Q: What does DFT (PBEsol) give for KHgS (space group C2/m, No. 12)?
A: The computed bandgap is 0.98 eV.

Q: What does r2SCAN meta-GGA give for Y$_{2}$CuAgSe$_{4}$ (space group C2/m, No. 12) (C2/m order with 100% unlike pairs)?
A: The CBM effective mass is 0.51 m0.

Task: estimate the vdW-DF-cx result for NbS$_{2}$ (space group Fmm2, No. 42).
Answer: average volume per atom 19.2 Å³ per atom

Task: estimate the MACE-MPA-0 (machine-learned potential) result for Sc$_{2}$TiAs$_{3}$ (space group P$\bar{3}$m1, No. 164) (remark: without LO-TO splitting).
Answer: highest-frequency Γ mode without LO–TO splitting 256 cm⁻¹

Q: What does HISS give for cubic BaPuO$_{3}$ (remark: doubtful)?
A: The computed bandgap is 4.04 eV.

Q: What does HSE06 hybrid DFT give for NiAgCu$_{2}$In$_{2}$ (space group P3m1, No. 156)?
A: The elastic modulus C$_{33}$ is 202.9 GPa, the elastic modulus C$_{44}$ is 25.26 GPa, the ν$_{VRH}$ is 0.364, the v$_{L}$ (polycrystal) is 4.008 km s⁻¹, the transverse elastic wave velocity in the polycrystal is 1.853 km s⁻¹ and the θ$_{D}$ from the mean sound velocity is 248.7 K.

Task: estimate the DFT (PBEsol) result for MoCr2C (space group Cmcm) (+0.75% uniaxial strain along [100]).
Answer: average volume per atom 10.3 Å³ per atom

Task: estimate the HSE06 hybrid DFT result for CoPb$_{2}$ (space group C2/m, No. 12) (remark: doubtful: it relaxed to a cell whose proportions differ from the given one's by over 8%).
Answer: average volume per atom 24.3 Å³ per atom

Task: estimate the DFT (PBEsol) result for Ba$_{2}$CuO$_{2}$F (space group R$\bar{3}$m, No. 166).
Answer: average volume per atom 21.1 Å³ per atom

Q: What does r2SCAN meta-GGA give for Ta3Sn (space group Pm-3n) (+1% uniaxial strain along [111])?
A: The average volume per atom is 18.6 Å³ per atom.
When unstrained Ta3Sn (Pm-3n) is measured, the volume is 18.36 Å³/atom (diffraction).

Task: estimate the r2SCAN meta-GGA result for TiRuNiSi$_{3}$ (space group Pm, No. 6).
Answer: density of states within about 0.4 eV of the Fermi energy 0.418 states/eV per atom

Q: What does HSE06 hybrid DFT give for WCoPt$_{6}$ (space group Fmmm, No. 69) (on the lattice of WCoNi6)?
A: The density of states within about 0.2 eV of the Fermi energy is 0.502 states/eV per atom.